First-principles data

With r²SCAN+DMFT at 600 K with a fixed double counting, paramagnetic, we obtain for NbV2Se2 (No. 147) (double counting: fixed, bands: r2scan, kelvin: 600) a DMFT gap in the paramagnetic phase of 0.0 eV, a mass enhancement m*/m from DFT+DMFT of 1.42, a DMFT Sommerfeld coefficient Cel/T per formula unit of 11.1 mJ/(mol K²), a largest long-lived local moment along one axis in paramagnetic DMFT of 0.43 Bohr magnetons and a maximum DMFT instantaneous local moment √⟨m_z²⟩ of 1.99 Bohr magnetons. With r²SCAN, we obtain for FeGa3N4 (No. 156) an enthalpy of formation of -0.49 eV atom⁻¹. Calculations on CuZr2N3 (No. 62) with r²SCAN yield a ρ_calc of 6.02 g/cm3, a formation energy with respect to competing phases of 214 meV/atom and a cohesive energy of 6.13 eV atom⁻¹. Calculations on Li3Te2 (No. 129) with r²SCAN yield a calculated band gap Eg of 0.00 eV. With r²SCAN, we obtain for V2BeP (No. 11) a magnetic moment of 0.00 μ_B/atom. Calculations on the (10-10) face of LaCuAl (No. 189) with r²SCAN+rVV10 yield a surface energy per unit area of 1.31 J m⁻². With r²SCAN, we obtain for Li7SbSe2 (No. 139) a G-modulus of 29 GPa and a Young's modulus (Y) of 67 GPa. With r²SCAN, we obtain for MnFe3 (Fm-3m) a magnetic moment of 2.92 μ_B/atom. Calculations on FeCrTe5 (No. 14) with r²SCAN+rVV10 yield a ρ_calc of 6.68 g/cm3, a cohesive energy of 3.20 eV atom⁻¹ and a density of states at the Fermi level of 0.226 per eV per atom. With r²SCAN, we obtain for Sr3La2As4 (No. 12) a ρ_calc of 4.36 g/cm3, a formation energy with respect to competing phases of 107 meV/atom and a cohesive energy of 4.22 eV atom⁻¹. Calculations on WO2 (No. 194) with rev-vdW-DF2 yield a calculated band gap Eg of 1.07 eV. Calculations on InTiIrO5 (No. 19) with r²SCAN+U yield a magnetic moment of 0.00 μ_B/atom. With r²SCAN+rVV10, we obtain for Sc2SnO5 (P-1) (no spin) a volume per atom of 11.9 A^3/atom. With r²SCAN, we obtain for cotunnite-type ZrO2 a pressure coefficient of the highest zone-center phonon frequency of 2.96 cm⁻¹ per GPa, a mode Grüneisen parameter γi for the highest zone-centre optical mode of 1.01, a pressure coefficient of the highest-frequency Raman mode of 4.36 cm⁻¹ per GPa, a lowest Grüneisen coefficient of Brillouin-zone-centre vibrations with frequencies exceeding 50 cm⁻¹ of 0.58, a bulk modulus from hydrostatic compression of 236 GPa and a highest Γ-point phonon frequency without LO–TO splitting of 691 cm^-1. Measurements on ZrO2 (monoclinic, P21/c) find a highest zone-centre phonon of 753 cm⁻¹ (powder, Raman spectroscopy). With r²SCAN+rVV10, we obtain for PtWSe3 (No. 166) an enthalpy of formation of -0.38 eV atom⁻¹. Calculations on CaZr(BO3)2 (No. 148) with r²SCAN yield a G-modulus of 59 GPa and a Young's modulus (Y) of 152 GPa. With r²SCAN, we obtain for Ba3RhAs3 (Cmme) a ρ_calc of 5.28 g/cm3, a formation energy with respect to competing phases of 181 meV/atom, a cohesive energy of 3.91 eV atom⁻¹ and a density of states at the Fermi level of 0.73 per eV per atom. Calculations on L21 Rh2MnSi with r²SCAN+rVV10 yield a ρ_calc of 9.18 g/cm3, a formation energy with respect to competing phases of -23 meV/atom, a cohesive energy of 5.71 eV atom⁻¹ and a density of states at the Fermi level of 0.27 per eV per atom. With r²SCAN+U+rVV10, we obtain for HfSnGeO6 (No. 102) (no spin) a volume per atom of 11.2 A^3/atom. With r²SCAN, we obtain for Rb2GeF6 (No. 43) an electronic dielectric permittivity εel (r2SCAN meta-GGA) of 1.89. Calculations on PbSi6 (No. 166) with r²SCAN yield a ρ_calc of 3.90 g/cm3, a formation energy with respect to competing phases of 89 meV/atom, a cohesive energy of 4.32 eV atom⁻¹ and a density of states at the Fermi level of 0.24 per eV per atom. With HSEsol, we obtain for Na4Li7Cu3SnTe9 (No. 20) a volume per atom of 24.6 A^3/atom. Calculations on TeO3 (P-1) with r²SCAN yield a G-modulus of 36 GPa and a Young's modulus (Y) of 89 GPa. Calculations on ThNi2 (P6/mmm) with r²SCAN yield a ρ_calc of 10.68 g/cm3, a formation energy with respect to competing phases of 36 meV/atom, a cohesive energy of 5.45 eV atom⁻¹ and a density of states at the Fermi level of 1.08 per eV per atom.